First-principles data

Ga4SeS3 (P3m1, No. 156), biaxial ε∥ = +0.5%, (0001) plane / PBEsol+D3 / volume: 21.8 Å³/atom
L12 Pt3Fe (Pm-3m) / WC (remark: not the ground state) / volume: 14.5 Å³/atom [measured: volume = 14.42 Å³/atom (diffraction)]
Sc2In2AlN5 (I4mm, No. 107), uniaxial [001] strain of +0.8% / PET-OMat-S (machine-learned potential) / volume: 11.7 Å³/atom
CoAg (P-6m2, No. 187), uniaxial [1-100] strain of -2.4% / SevenNet-0 (machine-learned potential) / volume: 14.5 Å³/atom
Fe2CoNi (Cm) / SevenNet-0 (machine-learned potential) / volume: 11.0 Å³/atom
Hf4SSe7 (Cm), -2.4% biaxial strain in the (100) plane / PBE+D3(BJ) / volume: 22.9 Å³/atom
Mg3ZnO4 (P4/mmm, No. 123) / DFT (PBEsol) / volume: 9.7 Å³/atom
BaAl2SnO6 (P4/mmm, No. 123), under 16 GPa pressure / rigid-ion Morse (force field) / volume: 10.0 Å³/atom
GeSiO4 (P6_3, No. 173), uniaxial [0001] strain of +1.5% / PET-OMAD-S (machine-learned potential) / volume: 16.7 Å³/atom
HfNiSi2 (Pmn2_1, No. 31), biaxial ε∥ = +0.75%, (001) plane / PET-OMat-S (machine-learned potential) / volume: 14.3 Å³/atom
Cu6SnMoS8 (Pm) / DFT (PBEsol) / volume: 18.4 Å³/atom
Ni11Ge2Se4 (P4mm, No. 99), biaxial ε∥ = +1.2%, (001) plane / rev-vdW-DF2 / volume: 14.0 Å³/atom